Computed values

Crystal & Symmetry & Functional & B_0 [GPa] & measured \\
\hline
zinc-blende cadmium selenide & F4̄3m & PBEsol & 53 & CdSe (wurtzite, P63mc): bulk modulus = 53 GPa \\
monoclinic Ag₅CuBi₂ & Pm & PET-MAD-S 1.6 (machine-learned potential) & 72 & - \\
orthorhombic Ni₂GeSi & Pmn2₁ & PET-OMat-S (machine-learned potential) & 148 & - \\
hexagonal Lu₃Sc₅S & P6̄2m & PET-OMat-S (machine-learned potential) & 52 & - \\
germanium & - & r²SCAN & 71 & bulk modulus = 75 GPa (4-coordinated) \\
trigonal W₃TaFe₈ & P3m1 & EAM (force field) & 246 & - \\
orthorhombic Re₂MoO₉ & Cmmm & PET-OMat-S (machine-learned potential) & 140 & - \\
ZrGeO4 & P2/c & rigid-ion Morse (force field) & 205 & ZrGeO4 (I41/a): bulk modulus = 238 GPa \\
rhombohedral Al₅PAs₄ & R3m & GFN1-xTB (tight binding) & 68 & - \\
HfWO5 & Pmc21 & PET-OMat-S (machine-learned potential) & 46 & - \\
tetragonal InGaSe₂ & P4/mmm & MACE-MPA-0 (machine-learned potential) & 49 & - \\
C & Fd-3m & r²SCAN+rVV10 & 457 & bulk modulus = 443 GPa (diamond, polycrystal, CVD diamond) \\